LDA gives Pb3 Sn1 Te4 (Pm-3m) (remark: without LO-TO splitting) an ω_max(Γ) of 86 cm^-1. In the lab, Sn0.25Pb0.75Te (alloy, Fm-3m) shows a highest zone-centre phonon of 35.7 cm⁻¹ (film, 300 K, infrared reflectivity).
PBE predicts that La1 O6 Sc2 Y1 (P4/mmm) has a volume per atom of 13.3 Å³/atom.
PBEsol gives fluorite-type CrH2 (remark: not the ground state) a mean magnitude of the group velocity on the Fermi surface of 3.299 10⁵ m/s, a spin polarization P close to the Fermi level of 3.71 % and a maximum local spin moment of 0.644 μB.
PBEsol gives In3 Lu1 Mg1 Tl3 (P-4m2) a lattice parameter a of 4.539 Å, a c of 9.572 Å, a density of 9.741 g/cm³, a ⟨d_NN⟩ of 3.210 Å, a d_min(Tl–first shell) of 3.210 Å and a largest Tl–ligand distance in the first coordination shell of 3.329 Å.